Simulation summary

ZrGe2Si3N8 in Pm, no. 6
functional: LDA
electron effective mass: 0.85 m_0

orthorhombic germanium monoselenide, ultrathin sheet, 4-layer
functional: LDA
cleaving energy: 0.40 J/m2

Sn3SiO8 in C2/m, no. 12
functional: HSE06@PBE
calculated E_gap: 3.14 eV

CdZnCl2Br2 in Cm, no. 8, ultrathin sheet, 1 layer thick
functional: r2SCAN+D3(BJ)
cleaving energy: 0.20 J/m2

LaCu2Si2 in I4/mmm, no. 139, (100)-oriented surface, 4.1 Å thick film
functional: PET-MAD-S 1.6 (machine-learned potential)
surface energy σ: 1.46 J/m2

Ga5AlN6 in P3m1, no. 156, point defect O_N (site 3 of 6), 16.7% O-doped
functional: GGA-PBEsol
unit cell dimension a: 3.184 Å
unit-cell edge length c: 15.76 Å
⟨dNN⟩ (dopant site, 4-fold coordination): 2.033 Å
volumetric strain based on volume per atom: 2.846 %

BST 50/50 (BaSrTi2O6) in P4mm, no. 99
functional: GGA-PBEsol
unit cell dimension a: 3.933 Å
unit-cell edge length c: 7.953 Å

TiVC2 in R-3m, no. 166, (10-10)-oriented surface, 5.2 Å thick film
functional: r²SCAN
electron work function: 4.13 eV

CdP2 in Pna21, neutral Cd vacancy, 24-atom cell
functional: HSE06
calculated largest Eg near the Fermi energy: 1.846 eV
calculated E_gap (HOMO-LUMO): 0.000 eV
observed: undoped CdP2 (P43212): band gap = 2.06 eV (single crystal, 300 K)

B1 indium(III) nitride, (001)-oriented surface, 7.0 Å thick film
functional: GGA-PBEsol
surface energy σ: 0.93 J/m2

Ga3Al3P5As in P1, no. 1
functional: revPBE
calculated largest Eg near the Fermi energy: 1.620 eV
calculated E_gap (HOMO-LUMO): 1.620 eV

SnPtS2Se2 in C2/m, no. 12
functional: SevenNet-0+D3(BJ) (machine-learned potential)
formation energy from the elements: -0.39 eV per atom

CdMgSTe in P3m1, no. 156, (11-20)-oriented surface, 8.6 Å thick film
functional: GGA-PBEsol
CBM depth below vacuum: 3.96 eV

cobalt monoaluminide (CoAl), (110)-oriented film, ≈8-Å-thick layer
functional: GGA-PBE
near-Fermi-level density of states (DOS, window half-width ≈ 0.2 eV): 0.718 states/eV per atom

TiCo in Pm-3m, no. 221, (110)-oriented surface, 8.3 Å thick film
functional: r²SCAN
remark: doubtful: it includes the strain energy of another functional's geometry
surface energy σ: 2.22 J/m2

stannite CCdTS in I-42m, no. 121, point defect P_S, sublattice concentration 1/16
functional: r²SCAN
ΔE_sub: 1.28 eV

tetragonal thallium indium telluride in I4/mcm, no. 140, (101)-oriented surface, 10.9 Å thick film
functional: GGA-PBEsol
surface energy σ: 0.40 J/m2

D022 tantalum trialuminide, point defect Ti_Ta, sublattice concentration 1/9
functional: GGA-PBEsol
near-Fermi-level density of states (DOS, window half-width ≈ 0.4 eV): 0.212 states/eV per atom

Ag2GeS3 in Cmc21, no. 36, (100)-oriented surface, 17.5 Å thick film
functional: GGA-PBEsol
surface energy σ: 0.17 J/m2

Ga2InN3 in P-3m1, no. 164, (10-10)-oriented surface, 10.7 Å thick film
functional: LDA
remark: doubtful: it includes the strain energy of another functional's geometry
surface energy σ: 1.98 J/m2

Ba2SrPbTi4O12 in Cm, no. 8
functional: GGA-PBE
crystal density: 6.061 g/cm3
average distance from each atom to its closest neighbor: 2.042 Å
unit cell dimension a: 16.84 Å
unit-cell edge length b: 5.714 Å
unit-cell edge length c: 5.775 Å
lattice angle β of the conventional cell: 110.0 °

MoWS4 in P-6m2, no. 187
functional: PBE+D3(BJ)
unit cell dimension a: 3.151 Å
unit-cell edge length c: 12.10 Å

W in Im-3m
functional: GGA-PBEsol
atomic volume: 15.7 Å3/atom
observed: volume = 15.85 Å³/atom (diffraction)

beta-Ge3N4 in P63/m, (0001) surface, 6.2 Å film
functional: WC
remark: doubtful: it includes the strain energy of another functional's geometry
surface energy σ: 2.06 J/m2

W3MoS8 in Imm2, Fe substituting for Mo, 1 in 4
functional: PBE+D3(BJ)
total magnetic moment per cell: 2 μ_B
largest single-site spin moment (m_max): 1.154 μ_B

Ga3PAs2 in P3m1, no. 156, point defect Va_As× (site 2 of 2), supercell of 24 atoms
functional: PW91
remark: doubtful: the moment doesn't fit the electron count, so bands are partly filled on this k-mesh
total magnetic moment per cell: 0.550 μ_B
largest single-site spin moment (m_max): 0.101 μ_B

WMoC2 in Pmm2, no. 25
functional: r²SCAN
near-Fermi-level density of states (DOS, window half-width ≈ 0.4 eV): 0.174 states/eV per atom

YAgGe in P31m, no. 157, point defect Si_Ge (next to 3 Ag and 6 Y), sublattice concentration 1/9
functional: PET-OMat-S (machine-learned potential)
ΔE_sub: 0.18 eV

SnBi, (001)-oriented film, ~10 Å thick, outermost Sn replaced by Zn
functional: LDA
electron work function: 4.37 eV

Mo2CoNi in Pmmm, no. 47
functional: LDA
calculated E_gap: 0.00 eV

NaTl-type LiZn in Fd-3m, (111) surface, 14.0 Å film
functional: LDA
near-Fermi-level density of states (DOS, window half-width ≈ 0.2 eV): 0.407 states/eV per atom

Ir2PtNiSi4 in Pm, no. 6
functional: GGA-PBE
near-Fermi-level density of states (DOS, window half-width ≈ 0.4 eV): 0.247 states/eV per atom